Simulation summary

[rev-vdW-DF2] SnGe7Se5TeS2 (Pm): mean atomic volume = 23.9 Å³ per atom
[rigid-ion Morse (force field)] rock-salt nickel monoxide (remark: not the ground state): mean atomic volume = 9.2 Å³ per atom [expt.: volume 9.11 Å³/atom (diffraction)]